Computed values

We ran SevenNet-0 (machine-learned potential) on Ta2O5 (C2/m, No. 12) (remark: doubtful: it relaxed to a cell whose proportions differ from the given one's by over 8%) and found that its volume per atom is 18.9 A^3/atom. Experimentally, Ta2O5 (Pmmm) has a volume of 12.73 Å³/atom (diffraction).
We ran PBEsol on Mg3Zn5S4Se4 (Pm, No. 6) (+1.5% [010] uniaxial strain) and found that its volume per atom is 22.2 A^3/atom.
We ran PBE on Li2GaAlO4 (C2221, No. 20) (under biaxial strain of -2% in the (001) plane) and found that its directional harmonic mean hole mass ⟨1/m_h*⟩⁻¹ is 2.857 m₀, its elastic strain energy is 4.214 meV atom⁻¹ and its mean in-plane stress (negative in compression) is -2.739 GPa.
When ordered PbS0.5Te0.5 (C2/m, No. 12) (-3% [001] uniaxial strain) is calculated with PET-OMat-S (machine-learned potential), the volume per atom is 30.8 A^3/atom.
We ran PBEsol on Sn2C3Si3 (Cm, No. 8) and found that its density of states within about 0.2 eV of the Fermi energy is 0.174 states/eV per atom.
We ran r²SCAN on Cs3MnBr5 (I4/mcm, No. 140) (remark: doubtful) and found that its directional harmonic mean hole mass ⟨1/m_h*⟩⁻¹ is 1.961 m₀.
We ran r²SCAN on KScHf2O6 (Amm2, No. 38) (at 5 GPa) and found that its calculated band gap E_g is 3.96 eV.
We ran PBE on AuCdGe8 (Cmmm, No. 65) and found that its volume per atom is 21.8 A^3/atom.
When low cristobalite (SiO2) is calculated with LDA, the volume per atom is 12.6 A^3/atom. Experimentally, it has a volume of 14.35 Å³/atom (diffraction).
We ran SevenNet-0 (machine-learned potential) on AuAlS2 (P63/mmc, No. 194) and found that its bulk modulus K is 60 GPa.
When CdZn3Se2Te2 (P-4m2, No. 115) is calculated with Stillinger-Weber (force field), the Hill shear modulus is 25.41 GPa, the Young's modulus E in the Hill approximation is 66.99 GPa, the C11 is 98.40 GPa, the C12 is 39.21 GPa, the C13 is 47.82 GPa and the C33 is 85.75 GPa.
We ran PBEsol on Zn2Ga3AlO8 (R-3m, No. 166) (+1.5% biaxial strain parallel to (0001), zero out-of-plane strain) (remark: doubtful) and found that its directional harmonic mean hole mass ⟨1/m_h*⟩⁻¹ is 1.440 m₀.
When CLYC (Cs2LiYCl6) (-1% [110] uniaxial strain) is calculated with GLLB-SC, the calculated E_g^dir is 8.411 eV. As measured, unstrained Cs2LiYCl6 (Fm-3m) has a band gap of 7.5 eV (estimate from optical spectroscopy).
We ran PET-MAD-S 1.6 (machine-learned potential) on Cu2PbGeS4 (I-4, No. 82) (under biaxial strain of +2.4% in the (001) plane) (remark: without LO-TO splitting) and found that its highest phonon wavenumber at q = 0 (without LO–TO splitting) is 327 1/cm.
When Sr2ZrSnO6 (P4/m, No. 83) (under biaxial strain of +2% in the (001) plane) is calculated with MACE-MPA-0+D3(BJ) (machine-learned potential), the volume per atom is 14.2 A^3/atom.
We ran PBEsol on MgZn4O5 (P3m1) and found that its volume per atom is 11.9 A^3/atom.
When YCr4Al8 (I4/mmm) is calculated with PBE, the E_f is -0.22 eV/atom.
We ran LDA on Ti2TaW3Al10 (P4mm, No. 99) and found that its volume per atom is 14.9 A^3/atom.
When ZrW2Mo (P2/m, No. 10) is calculated with PBE, the a is 2.842 Å, the b-axis lattice constant is 4.589 Å, the unit-cell edge length c is 5.341 Å, the crystal density is 13.47 g/cc, the mean nearest-neighbor separation is 2.763 Å and the interaxial angle β in the conventional cell is 100.8 degrees.
We ran PBEsol on Cu2Sb-type Mn2Sb (under biaxial strain of -2.4% in the (001) plane) and found that its density of states within about 0.4 eV of the Fermi energy is 0.847 states/eV per atom and its highest spin moment of any atom is 3.110 μ_B. Experimentally, unstrained Mn2Sb (P4/nmm) has an ordered moment of 3.9 μB (for Mn, site II, neutron diffraction).
When MoTiSe3Te (P21/m, No. 11) (+0.5% [100] uniaxial strain) is calculated with LDA, the volume per atom is 21.0 A^3/atom.
When Zr2Ti2VN5 (R3m, No. 160) is calculated with PET-OMat-S (machine-learned potential), the bulk modulus K is 249 GPa.
We ran PBEsol on HfFe2 (Fd-3m, No. 227) (remark: doubtful) and found that its bulk modulus K is 184 GPa.
We ran PBE on Fe2AsI (P-6m2, No. 187) (remark: doubtful: it includes the strain energy of another functional's geometry) and found that its E_f is 0.24 eV/atom.